Simulation summary

La5Ge3 (No. 193)
functional: optB86b-vdW
cell volume per atom: 29.6 A^3/atom

Ir2Lu (No. 227)
functional: PBE0
cell volume per atom: 17.3 A^3/atom
expt.: volume = 17.25 Å³/atom (diffraction)

Ba3Zr2S7 (P42/mnm)
functional: optB88-vdW
cell volume per atom: 26.8 A^3/atom
expt.: volume = 26.32 Å³/atom (153 K, diffraction)

Ni3Sn-type LaAl3 (P63/mmc)
functional: revTPSS
cell volume per atom: 21.8 A^3/atom

Ho2Ba3P4S16 (No. 60)
functional: optB86b-vdW
cell volume per atom: 24.4 A^3/atom
expt.: volume = 24.58 Å³/atom (293 K, diffraction)

antifluorite Be2C
functional: PET-MAD (a learned potential that was trained on r²SCAN), at its own relaxed structure and not DFT's
cell volume per atom: 6.8 A^3/atom
expt.: volume = 6.77 Å³/atom (diffraction)

Ag2Gd (No. 139)
functional: rVV10
cell volume per atom: 22.6 A^3/atom
expt.: volume = 21.84 Å³/atom (diffraction)

Au2Nb (No. 191)
functional: optB88-vdW
cell volume per atom: 17.6 A^3/atom
expt.: volume = 16.89 Å³/atom (diffraction)

Tl2O (No. 166)
functional: HSE06+D3
cell volume per atom: 21.8 A^3/atom
expt.: volume = 22.51 Å³/atom (diffraction)

Ag2NbS8P2 (No. 62)
functional: rVV10
cell volume per atom: 21.8 A^3/atom
expt.: volume = 20.92 Å³/atom (diffraction)

pyrochlore Hf2La2O7
functional: HSEsol
cell volume per atom: 13.8 A^3/atom

WCeO4Cl (No. 7)
functional: PBE+D3
cell volume per atom: 15.6 A^3/atom
expt.: volume = 15.78 Å³/atom (298 K, diffraction)

monoclinic GaTlSe2
functional: PBE+D3
remark: D3 may have made this false; it relaxed far from the starting structure
cell volume per atom: 28.6 A^3/atom
expt.: volume = 28.00 Å³/atom (diffraction)

Au3Hf (No. 59)
functional: optB88-vdW
cell volume per atom: 18.3 A^3/atom

antifluorite K2Te
functional: rVV10
cell volume per atom: 45.0 A^3/atom
expt.: volume = 45.15 Å³/atom (diffraction)

barite-type CrBaO4
functional: r²SCAN+D4
cell volume per atom: 15.2 A^3/atom
expt.: volume = 15.38 Å³/atom (diffraction)

Mo2S3 (P21/m)
functional: MACE-MPA-0 (a learned potential that was trained on PBE), at its own relaxed structure and not DFT's
cell volume per atom: 16.7 A^3/atom
expt.: volume = 16.48 Å³/atom (diffraction)

Cu3SbSe3 (Pnma)
functional: HSE06+D3
cell volume per atom: 19.6 A^3/atom
expt.: volume = 20.70 Å³/atom (diffraction)

Ag2Lu (No. 139)
functional: SCAN
cell volume per atom: 19.6 A^3/atom

hexagonal close-packed Y
functional: HSE06+D3
cell volume per atom: 31.8 A^3/atom
expt.: volume = 33.01 Å³/atom (diffraction)

AlRe2 (No. 139)
functional: r²SCAN+rVV10
cell volume per atom: 14.1 A^3/atom

L12 In3Yb
functional: vdW-DF-cx
cell volume per atom: 23.8 A^3/atom
expt.: volume = 24.60 Å³/atom (diffraction)

NdB4 (P4/mbm)
functional: rev-vdW-DF2
cell volume per atom: 10.7 A^3/atom
expt.: volume = 10.56 Å³/atom (diffraction)

MgCu2-type Al2Sc
functional: PET-MAD (a learned potential that was trained on r²SCAN), at its own relaxed structure and not DFT's
cell volume per atom: 17.8 A^3/atom

scheelite-type WPbO4
functional: DFT-PBE
cell volume per atom: 15.7 A^3/atom
expt.: volume = 14.91 Å³/atom (diffraction)

tetragonal VNdO4
functional: r²SCAN+rVV10
cell volume per atom: 14.4 A^3/atom
expt.: volume = 14.39 Å³/atom (diffraction)

LiNO3 (No. 167)
functional: DFT-HSE06
cell volume per atom: 9.7 A^3/atom

PdMn (No. 221)
functional: MACE-MPA-0 (a learned potential that was trained on PBE), at its own relaxed structure and not DFT's
cell volume per atom: 15.2 A^3/atom
expt.: volume = 15.63 Å³/atom (diffraction)

KZn4B3O9 (No. 13)
functional: DFT-r2SCAN
cell volume per atom: 12.7 A^3/atom
expt.: volume = 12.70 Å³/atom (diffraction)

CaTi2O4-type Cr2MgO4
functional: PBE+D3
cell volume per atom: 9.3 A^3/atom
expt.: Cr2MgO4 (Fd-3m): volume = 10.32 Å³/atom (293 K, diffraction)

LiZnP (F-43m)
functional: rVV10
cell volume per atom: 16.1 A^3/atom
expt.: volume = 16.08 Å³/atom (diffraction)

C14 Mn2Ta
functional: DFT-PBEsol
cell volume per atom: 12.7 A^3/atom
expt.: volume = 13.26 Å³/atom (diffraction)